{"compound": "Ga4Se3S", "space_group": "P63mc, #186", "system": "+1.2% strain applied along the [1-100] axis", "method": "EV93", "calculated bandgap [eV]": 1.5}
{"compound": "PtAgSn6", "space_group": "R-3", "method": "r²SCAN", "calculated bandgap [eV]": 0.0}
{"compound": "Ta", "space_group": "Fd-3m, #227", "measured": "Ta (Im-3m): band gap 0 eV (a metal, no gap)", "method": "HSE", "calculated bandgap [eV]": 0.0}
{"compound": "NbAl4", "space_group": "I4/m, #87", "method": "HSE", "calculated bandgap [eV]": 0.0}
{"compound": "GeBi2S2Te2", "space_group": "Imm2, #44", "method": "r²SCAN", "calculated bandgap [eV]": 0.0}
{"compound": "MgCd3Zn2S6", "space_group": "P3m1, #156", "system": "-3% equibiaxial strain in (11-20)", "method": "GGA-PBEsol", "calculated bandgap [eV]": 1.4}
{"compound": "Zr4C3P", "space_group": "R-3m, #166", "method": "TM", "calculated bandgap [eV]": 0.0}
{"compound": "SO2", "space_group": "Aea2", "system": "at 6 GPa", "method": "HSE12s", "calculated bandgap [eV]": 3.7}
{"compound": "C2H12F6N6Ti", "space_group": "C2/m", "system": "+2.4% biaxial strain in the (001) plane", "method": "LDA", "calculated bandgap [eV]": 3.0}
{"compound": "TaRu", "space_group": "P4/mmm", "system": "at 8 GPa", "method": "WC", "calculated bandgap [eV]": 0.0}
{"compound": "rhombohedral BiFeO3", "system": "[1-100]–[11-20] shear strain: +5.4%", "method": "r2SCAN0", "calculated bandgap [eV]": 4.7}
{"compound": "Y2Re2CSi2", "space_group": "C2/m, #12", "method": "GGA-PBEsol", "calculated bandgap [eV]": 0.0}
{"compound": "Ta4Ni3", "space_group": "P6/mmm", "method": "r2SCAN+rVV10", "calculated bandgap [eV]": 0.0}
{"compound": "Sc2Ni6B", "space_group": "Fm-3m, #225", "system": "+1.6% strain applied along the [110] axis", "method": "HSE12s", "calculated bandgap [eV]": 0.0}
{"compound": "Ti3VC3", "space_group": "Cmcm, #63", "method": "HISS", "calculated bandgap [eV]": 0.0}
{"compound": "CI3F", "space_group": "Pnma, #62", "system": "4.5 GPa", "method": "HSE06+D3(BJ)", "calculated bandgap [eV]": 2.6}